crystal  space group  system  functional  remark  result  lab value
Mg5Ge  R32, no. 155  indium incorporated on the magnesium sublattice (next to 3 Ge and 9 Mg), 1-in-20 replacement  RPBE  doubtful: it includes the strain energy of another functional's geometry  substitution energy -0.14 eV  -
MgSiO3 (magnesium metasilicate)  C2/m, no. 12  (100) surface, film 6.2 angstroms in thickness  DFT (PBEsol)  -  ionization energy 7.76 eV  -
SnSiC2  P3m1, no. 156  boron incorporated on the silicon sublattice (site 2 of 2), x_B = 12.5%  DFT (PBE)  -  lattice constant a 3.316 Å; lattice constant c 11.01 Å; mean distance from the doped site to its 4 nearest neighbours 1.862 Å; change in volume per atom -2.031 %  -
MnNiTiO4  Imma, no. 74  -  rigid-ion Morse (force field)  not the ground state  transverse speed of sound in a polycrystal 3.869 km/s; elastic Debye temperature 575.6 K  -
RbBa2PCl2  P-6m2  (11-20) surface, 4.5 Å film  DFT (PBE)  -  electron affinity 1.92 eV  -
Pb2SSe(11-20)  R-3m, no. 166  film 8.6 angstroms in thickness  HSE06@PBE  -  electron affinity 3.29 eV  -
β-AlGaO3  C2/m  (100) surface, 5.9 Å film  HSE06@PBE  -  ionization energy 8.18 eV  -
TaMo(100)  Cmmm, no. 65  film 11.2 angstroms in thickness  WC  -  density of states within about 0.2 eV of the Fermi level 1.151 states/eV per atom  -
WMoSTe3  P3m1, no. 156  arsenic incorporated on the sulfur sublattice, 1-in-4 replacement  optB88-vdW  doubtful: it includes the strain energy of another functional's geometry  substitution energy 1.49 eV  -
arsenolamprite (arsenic)  -  neutral vacancy, 24-atom supercell, elemental reference states  r2SCAN meta-GGA  doubtful: it includes the strain energy of another functional's geometry  defect formation energy 1.35 eV  -
NaCl-type lithium fluoride(001)  -  film 17.6 angstroms in thickness  DFT-LDA  -  ionization energy 8.03 eV  LiF (Fm-3m): ionisation energy 12 eV (photoemission threshold, Eg + Ea)
Li2SbNbO6  R-3, no. 148  -  HSE06 hybrid DFT  -  theoretical widest gap near the Fermi level 4.246 eV; theoretical gap between filled and empty levels 4.246 eV  -
Lu2Pd2In  -  (100)-oriented film, approximately 8 Å thick, indexed in the unit cell of the ordered structure  DFT-LDA  doubtful  density of states within about 0.2 eV of the Fermi level 0.694 states/eV per atom  -
β-gallium(III) nitride  -  -  revPBE  -  volume 12.3 Å³/atom  GaN (P63mc): volume 11.52 Å³/atom (diffraction)
Mg3ZnSe4  R-3m, no. 166  neutral zinc vacancy, 32-atom simulation cell  DFT (PBEsol)  doubtful  net spin moment of the cell 0.211 μB; largest spin moment on one atom 0.020 μB  -
LiCr3O8  Pnnm, no. 58  -  optB88-vdW+U  not the ground state  largest spin moment on one atom 2.815 μB  -